Computed values

When Y3Au2 (P4/mbm) is measured, the volume is 25.38 Å³/atom (293 K, diffraction). Y3Au2 in #127 was studied in MACE-MPA-0 (machine-learned potential), where its volume per atom equals 25.8 A^3/atom.
Within GGA-PBEsol, a neutral germanium-on-tin antisite defect (site 1 of 2) in SnGeSiN4 in #6 (28-atom supercell, referenced to the pure elements) is found to have a defect formation energy of -1.47 eV.